DFT results

vdW-DF3-opt2 run on Ti2Nb2C3Cl2 (space group P-3m1, trigonal) finished: ρ_calc = 5.36 g cm⁻³, energy above the lowest-energy combination of other phases = 3 meV per atom, DOS at the Fermi level = 0.40 per eV per atom
HSEsol run on CdP2 (space group C222_1, orthorhombic) finished: magnetic moment = 0.00 Bohr magnetons per atom
r2SCAN run on Y2O2(CO3) (space group Cmcm, orthorhombic), temperature: 300 finished: r2SCAN Boltzmann-transport lattice thermal conductivity κ_l along the best-conducting direction at 300 K = 3.83 W m⁻¹ K⁻¹, average lattice thermal conductivity κ_L at 300 K without isotope scattering (Boltzmann transport equation, r2SCAN) = 3.53 W m⁻¹ K⁻¹, r2SCAN BTE 4ph share of heat-carrying phonon scattering at T = 300 K = 13.4 %, phonon mean free path at which the normalized cumulative κ_L reaches 0.5 (BTE with r2SCAN, T = 300 K) = 17.9 nm, lattice thermal conductivity κ_a at 300 K from r2SCAN BTE calculations = 3.64 W m⁻¹ K⁻¹, b-axis lattice thermal conductivity at 300 K from the Boltzmann transport equation with r2SCAN = 3.08 W m⁻¹ K⁻¹
r2SCAN run on SbCl3 (space group R-3c, rhombohedral) finished: formation energy per atom = -0.94 eV/atom; vs lab value: SbCl3 (orthorhombic, Pnma): formation enthalpy -383 kJ/mol
harmonic phonons in HSE06 (as a correction to r2SCAN's) run on CsCuSiS4 (space group I4/mcm), element: Cu finished: HSE06 frequency of the softest zone-centre optic mode (negative when imaginary) = 28 cm⁻¹, highest Γ-point phonon frequency without LO-TO splitting (HSE06) = 612 cm⁻¹, HSE06 frequency of the lowest cell-doubling zone-boundary mode (imaginary modes shown as negative) = 20 cm⁻¹, HSE06 imaginary soft-mode frequency (most negative value, 0 if none) = 0 cm⁻¹, highest phonon wavenumber from the HSE06 hybrid functional = 625 cm⁻¹, average phonon frequency (HSE06) = 230 cm⁻¹
r2SCAN+U run on AlCrF6 (space group P312, trigonal) finished: ρ_calc = 3.88 g cm⁻³
HSEsol run on BiScO3 (space group R3c, rhombohedral) finished: theoretical minimum direct band gap = 4.36 eV, ρ_calc = 7.47 g cm⁻³, energy above the lowest-energy combination of other phases = 29 meV per atom
r2SCAN+rVV10 run on In3SbSe2 (space group I4/mmm, tetragonal) finished: volume = 25.7 Å³/atom
r2SCAN+rVV10 run on BaInSbF (space group P4/nmm) finished: volume = 26.7 Å³/atom
an optimally tuned hybrid with spin-orbit coupling run on Hg2GeSe4 (space group I-42m, tetragonal) finished: theoretical E_g = 1.41 eV; vs lab value: Hg2GeSe4 (I-4): optical gap 1.17 eV (at an unstated temperature, by diffuse reflectance)
r2SCAN+rVV10 run on Ge3Te2Se (space group Pnma), (201) surface (remark: perhaps lowered by a distortion) finished: γ_surf = 0.30 J/m²
r2SCAN run on La3CI6 (space group P-1, triclinic), temperature: 300 finished: r2SCAN Boltzmann-transport lattice thermal conductivity κ_l along the best-conducting direction at 300 K = 0.42 W m⁻¹ K⁻¹, average lattice thermal conductivity κ_L at 300 K without isotope scattering (Boltzmann transport equation, r2SCAN) = 0.34 W m⁻¹ K⁻¹, r2SCAN BTE 4ph share of heat-carrying phonon scattering at T = 300 K = 14.6 %, phonon mean free path at which the normalized cumulative κ_L reaches 0.5 (BTE with r2SCAN, T = 300 K) = 18.2 nm, lattice thermal conductivity κ_a at 300 K from r2SCAN BTE calculations = 0.36 W m⁻¹ K⁻¹, b-axis lattice thermal conductivity at 300 K from the Boltzmann transport equation with r2SCAN = 0.41 W m⁻¹ K⁻¹
HSE06 run on BaPbBiAsF4 (space group P3m1, trigonal) finished: theoretical minimum direct band gap = 1.27 eV
r2SCAN+DMFT at 600 K with no U on the anions run on MnCrVO6 (space group P2_1, monoclinic) finished: optical absorption edge of the insulator at α = 5 μm⁻¹ from dynamical mean-field theory = 1.3 eV, DMFT solar absorptance of an insulating film 200 nm thick = 72 %, α(633 nm) from DMFT = 13.9 per μm, DMFT reflectance at 633 nm = 28 %
r2SCAN run on BaMg4SnSb2 (space group R-3m, rhombohedral), (0001) slab finished: γ_surf = 0.55 J/m²
r2SCAN run on Ni4SiB (space group P2_1/m, monoclinic), (112) slab, nonmagnetic calculation finished: γ_surf = 2.08 J/m²
r2SCAN run on Sr2MnWO6 (space group P2_1/c, monoclinic) finished: formation energy per atom = -2.80 eV/atom
linear response in r2SCAN run on Ti3TaS6 (space group R-3, rhombohedral) finished: electron-phonon interaction constant λ = 0.91
PBEsol run on Nd2BeO3 (space group Immm, orthorhombic) finished: ρ_calc = 7.55 g cm⁻³, energy above the lowest-energy combination of other phases = 139 meV per atom, DOS at the Fermi level = 0.13 per eV per atom
r2SCAN run on YMnFe4 (space group F-43m, cubic), (100) slab finished: γ_surf = 1.66 J/m²
r2SCAN+U run on FeZr2(PO4)3 (space group R-3c, rhombohedral) (remark: the magnetic order is undecided) finished: magnetic moment = 0.17 Bohr magnetons per atom
r2SCAN run on BaSiC (space group F-43m, cubic) finished: volume = 24.5 Å³/atom
r2SCAN run on CoNi2 (space group I4/mmm, tetragonal) finished: ρ_calc = 9.24 g cm⁻³, energy above the lowest-energy combination of other phases = 6 meV per atom, crystal binding energy relative to isolated atoms = 4.69 eV/atom, DOS at the Fermi level = 0.76 per eV per atom
r2SCAN run on Sc2NiOs3 (space group R-3m, rhombohedral) finished: shear modulus = 82 GPa, Young modulus = 220 GPa